DFT results

We ran HSE06 on FeLaO6SnSr in Pc, monoclinic and found that its cell volume per atom is 12.7 A^3/atom.
When orthorhombic InS is calculated with r2SCAN+rVV10, the K_0 is 34 GPa.
When AgCu4Th(1 1 0) surface in F-43m, cubic is calculated with the study of adsorption in HSE06 (starting from r2SCAN's structures), the S adsorption energy (HSE06) is -2.223 eV.
We ran r²SCAN on CeCu3Al2 in Cmmm and found that its rms Fermi velocity is 3.68 10⁵ m/s, its plasma frequency along the a axis is 3.76 eV, its plasma frequency along the b axis is 3.47 eV and its plasma frequency for light polarized along c is 3.82 eV.
We ran r²SCAN on C2O6Ti in P2_1/c, monoclinic and found that its electronic contribution to the dielectric constant from r2SCAN is 3.98.
When a F_i center in N2ScTa in P6_3/mmc, hexagonal is calculated with r²SCAN, the binding energy (BE) of one additional F atom is -1.04 eV, the lattice volume expansion due to a single fluorine interstitial is 11.3 Å³ and the change in total cell magnetisation on addition of one fluorine atom is 0.00 Bohr magnetons.
We ran PBEsol on Cr3NTa3 in Fd-3m, cubic and found that its E_form is -0.51 eV/atom.
When AlMnNi6 in P4/mmm, tetragonal is calculated with r²SCAN, the modulus of rigidity (G) is 98 GPa and the Young's modulus is 251 GPa.
When Pd6Cu7 in I4/mmm is calculated with r²SCAN, the magnetic moment per atom is 0.00 μ_B/atom.
When PrRbTe4 in P4/nbm, tetragonal (carriers: electrons) is calculated with HSE06 (remark: without spin-orbit coupling), the effective mass m* of electrons along the axis of smallest mass from the HSE06 hybrid functional is 0.34 mₑ, the maximum eigenvalue of the electron effective mass tensor at the HSE06 level is 4.26 mₑ, the assured electron DOS mass m_de calculated with the HSE06 hybrid functional is 2.05 mₑ, the n-type Fermi surface complexity factor N_v*K* from HSE06 is 8.7, the assured electron complexity factor (HSE06) is 8.7 and the minimum same-k energy spacing from the lowest conduction band to the next near the conduction band minimum in HSE06 is 0.25 eV.
We ran r2SCAN+rVV10 on As2Cs3In(0 1 0) surface in Ibam, orthorhombic and found that its ionization potential (IP) is 2.05 eV.
When Tl4V2O7 in P-3m1 is calculated with HSE06, the computed min. direct gap is 3.29 eV and the bandgap calculated with spin–orbit coupling (SOC) is 3.02 eV.
We ran r²SCAN on N4Ta2Y in Cmcm, orthorhombic and found that its cell volume per atom is 11.7 A^3/atom.
We ran a fit to the RPA's screening (on r2SCAN's bands) on AlInSe3 in P6_1, hexagonal and found that its inverse screening length is 1.17 Å⁻¹.
We ran r2SCAN+rVV10 on Cd3InPt4 in I4/mmm, tetragonal and found that its cell volume per atom is 16.9 A^3/atom.
We ran r²SCAN on Ag3CsS2 in C2/m, monoclinic and found that its cell volume per atom is 24.4 A^3/atom. Measurements on it find a volume of 24.09 Å³/atom (diffraction).
When CaPb2 in C2/m, monoclinic is calculated with r2SCAN+rVV10, the E_form is -0.45 eV/atom.
When Ta2MnB2 in P4/mbm is calculated with r²SCAN, the elongation of the equilibrium crystal shape is 1.06, the flatness of the Wulff construction is 1, the weighted surface energy γ̄ (Wulff shape) is 3.212 J/m2, the energy of formation of a 5 nm nanocrystal is -0.418 eV/atom and the equilibrium morphology sphericity is 0.96.
When Al2Si4Ta3(2 0 -1) surface in C2, monoclinic is calculated with r²SCAN, the E_vac − E_F is 4.27 eV.
When CoFe3 in P4/mmm, tetragonal is calculated with RPBE (remark: on (100)), the C_dl (RPBE) is 24.4 μF/cm² and the zero-charge potential calculated with the RPBE functional is -0.22 V.
When Y2MgCo2 in Immm is calculated with r²SCAN, the E_form is -0.06 eV/atom.
We ran r2SCAN+rVV10 on InSbTe2 in R3m, rhombohedral and found that its volumetric mass density is 6.24 g/cm³, its energy relative to competing phases is 135 meV atom⁻¹, its cohesive energy per atom is 2.77 eV/atom and its Fermi-level density of states is 0.05 per eV per atom.
When Ga2Ho6Tl(1 2 1) surface in Immm, orthorhombic is calculated with r²SCAN, the γ_surf is 1.24 J/m2.
We ran r²SCAN on Li5N4Re(1 0 1) surface in Pmmn, orthorhombic and found that its γ_surf is 0.76 J/m2.